First-principles data

Crystal & Space group & Case & Method & Remark & Result & measured \\
\hline
CaZn3Pd2 & Cmmm, #65 & - & PET-OMat-S (machine-learned potential) & - & formation energy -0.56 eV per atom & - \\
NaCl-type SnSe & - & (001) slab, t_film = 6.0 Å & PBEsol & - & theoretical smallest direct gap 0.859 eV & bulk SnSe (orthorhombic (GeS-type, Pnma)): smallest direct gap = 1.07 eV (single crystal, 20 K, photoreflectance) \\
MoS2 & - & neutral S vacancy in a sheet, -2.4% in-plane biaxial strain, 36-atom supercell & PBE & - & height between the outermost atoms 3.292 Å; mean outward shift of the defect site's first shell of neighbours -0.003 Å; largest shift of a host atom 0.090 Å & - \\
fcc Pd & - & - & r2SCAN & doubtful & density of states within about 0.4 eV of the Fermi level 1.515 states/eV per atom & - \\
wurtzite ZnSe & P63mc, #186 & - & PBEsol & - & lattice constant a 3.976 Å; lattice constant c 6.533 Å & a = 3.98, c = 6.53 Å (wurtzite) \\
NbMo & Cmmm, #65 & (010) slab, t_film = 9.1 Å & PBE & - & work function 4.11 eV & - \\
Si7Ge4Sn3 & Cm & - & SCAN & doubtful: it includes the strain energy of another functional's geometry & formation energy 0.11 eV per atom & - \\
Ca2NCl & P-3m1, #164 & (11-20) slab, t_film = 3.6 Å & PBEsol & - & ionization potential 2.03 eV & - \\